Computed values

ErTi2Ga4 [I4/mmm] by DFT (PBEsol) => volume 17 Å^3/atom; vs experimental value: volume 17.57 Å³/atom (diffraction)
Zn2SnGeAsSb3 [P1], at 1.5 GPa by DFT (PBEsol) => volume 27 Å^3/atom
tantalum molybdenum oxide Ta2MoO8 [Cmm2, #35], at p = 5 GPa by PET-OMat-S (machine-learned potential) => volume 14 Å^3/atom
intermetallic CrRh6Sn [P4/mmm, #123] by PET-OMat-S (machine-learned potential) => volume 14 Å^3/atom
C3Si [Pmma, #51], +3% equibiaxial strain in (001) by SevenNet-l3i5 (machine-learned potential) (remark: doubtful: it relaxed to a cell whose proportions differ from the given one's by over 8%) => volume 8 Å^3/atom
C6H6Cl6FeO9Ru2 [P-1], at 1 GPa by rVV10 => volume 15 Å^3/atom; vs experimental value: C6H6Cl6FeO9Ru2 (P-1) at ambient pressure: volume 16.04 Å³/atom (120 K, diffraction)
Ag6ZnGa [P-6m2] by DFT (PBEsol) => volume 16 Å^3/atom
Ga3AlN3As [Pm, #6] by r2SCAN meta-GGA => volume 14 Å^3/atom
intermetallic TaPt6Sn [P4/mmm, #123], -3% equibiaxial strain in (001) by r2SCAN meta-GGA => volume 16 Å^3/atom
magnesium gold phosphide MgAu5P [P4/mmm, #123] by r2SCAN meta-GGA => volume 18 Å^3/atom
Sn3S [Pmm2], +3% biaxial strain in the (001) plane by r2SCAN meta-GGA => volume 28 Å^3/atom
La4SbTe3 [Cmmm, #65] by DFT (PBEsol) => volume 33 Å^3/atom
ReSTe [P-6m2, #187] by rev-vdW-DF2 => volume 21 Å^3/atom; vs experimental value: ReSTe (F-43m): volume 21.11 Å³/atom (296 K, diffraction)
chromium germanide Cr3Ge [P63/mmc, #194] by r2SCAN meta-GGA => volume 12 Å^3/atom
WReSeTe3 [P3m1] by vdW-DF-cx => volume 23 Å^3/atom
ordered InAs0.875Sb0.125 [R3, #146] by MS-B86bl => volume 27 Å^3/atom